DFT results

Task: estimate the GGA-PBEsol result for KMgTeI (P3m1).
Answer: low-frequency dielectric constant 6.8

Task: estimate the r²SCAN result for CuPS3 (P4_2/mnm) (+1.2% uniaxial strain along [001]).
Answer: low-frequency dielectric constant 8.5

Task: estimate the GGA-PBEsol result for YCuSnSe2S (Cc) (+2.4% biaxial strain in the (100) plane, other dimensions held) (remark: doubtful).
Answer: low-frequency dielectric constant 32.2

Q: What does GGA-PBEsol give for CsBeAs (cesium beryllium arsenide) (P4/nmm) (remark: doubtful)?
A: The low-frequency dielectric constant is 14.2.

Task: estimate the GGA-PBEsol result for AgAlO2 (P63/mmc) (-1.5% biaxial strain in the (11-20) plane).
Answer: low-frequency dielectric constant 10.7

Task: estimate the r²SCAN result for Zn4AsPN6 (Cm) (+2% biaxial strain in the (010) plane, other dimensions held).
Answer: low-frequency dielectric constant 11.6

Q: What does r²SCAN give for Sr4P2ClBr (P2/m)?
A: The low-frequency dielectric constant is 12.0.

Task: estimate the GGA-PBEsol result for CsKSn2O3 (cesium potassium tin oxide) (C2).
Answer: low-frequency dielectric constant 10.4

Task: estimate the GGA-PBEsol result for ordered Cs1.5K0.5Se (P-4m2).
Answer: low-frequency dielectric constant 7.1

Task: estimate the r²SCAN result for beta-NaFeO2-type MgSiN2 (+1.2% uniaxial strain along [100]).
Answer: low-frequency dielectric constant 8.4
When unstrained MgSiN2 (Pna21) is measured, the static permittivity is 10 (powder).

Q: What does r²SCAN give for CaMg3Se4 (calcium magnesium selenide) (Cm)?
A: The low-frequency dielectric constant is 6.8.

Task: estimate the GGA-PBEsol result for AgInGeS4 (I-4).
Answer: low-frequency dielectric constant 9.8

Task: estimate the GGA-PBEsol result for Ti2SnGeO8 (Cmmm).
Answer: low-frequency dielectric constant 108.1

Q: What does GAM give for Na2SiN2 (C2/m) (remark: doubtful)?
A: The low-frequency dielectric constant is 9.1.

Task: estimate the GGA-PBEsol result for LuBiV2O8 (lutetium bismuth vanadium oxide) (I-4m2).
Answer: low-frequency dielectric constant 19.2

Task: estimate the r2SCAN+D3(BJ)-ATM result for rhombohedral BiAlO3.
Answer: low-frequency dielectric constant 50.1
When it is measured, the static permittivity is 94.2 (rhombohedral, ceramic, 298 K).

Task: estimate the GGA-PBEsol result for Mg3PBr3 (Pm).
Answer: low-frequency dielectric constant 6.5

Task: estimate the GGA-PBEsol result for SrCa5Ga4As8 (C2) (remark: doubtful).
Answer: low-frequency dielectric constant 23.3

Task: estimate the GGA-PBEsol result for NaLi2PBr6 (R-3).
Answer: low-frequency dielectric constant 14.7

Task: estimate the r²SCAN result for Na2LiSbS4 (P-42m).
Answer: low-frequency dielectric constant 3.5

Task: estimate the GGA-PBEsol result for Sc2In2GaN5 (R-3m).
Answer: low-frequency dielectric constant 43.0

Q: What does GGA-PBEsol give for YCuOS (P4/nmm)?
A: The low-frequency dielectric constant is 20.8.

Task: estimate the GGA-PBEsol result for CsNO3 (Pmmn).
Answer: low-frequency dielectric constant 6.9
In the lab, CsNO3 (phase not stated) shows a static permittivity of 8.3 (single crystal, along c, 298 K, at 500 kHz).

Q: What does GGA-PBEsol give for ordered Rb0.2Cs0.8F (C2/m)?
A: The low-frequency dielectric constant is 9.4.

Q: What does GGA-PBEsol give for Cd3Al2GaSb3Te3 (Cm) (remark: doubtful)?
A: The low-frequency dielectric constant is 13.9.

Q: What does r²SCAN give for Cs2Li2PtO4 (C2/m) (remark: doubtful)?
A: The low-frequency dielectric constant is 13.3.

Task: estimate the r²SCAN result for KBiSe2 (potassium bismuth selenide) (R3m).
Answer: low-frequency dielectric constant 38.1

Task: estimate the GGA-PBEsol result for Sr2SeH2 (I4/mmm).
Answer: low-frequency dielectric constant 12.6

Task: estimate the GGA-PBEsol result for Li4HF3 (Pm-3m) (+1.5% shear strain between [110] and [001]).
Answer: low-frequency dielectric constant 9.9

Q: What does r²SCAN give for SrHfF6 (Fm-3m) (on the lattice of CaHfF6)?
A: The low-frequency dielectric constant is 6.7.

Task: estimate the GGA-PBEsol result for CuPbAsO4 (P-1) (+0.75% biaxial strain in the (001) plane) (remark: doubtful: a label or description may not fit the structure that was computed).
Answer: low-frequency dielectric constant 14.0

Q: What does GGA-PBEsol give for ordered Sn0.75Ge0.25C (Amm2) (remark: doubtful)?
A: The low-frequency dielectric constant is 12.7.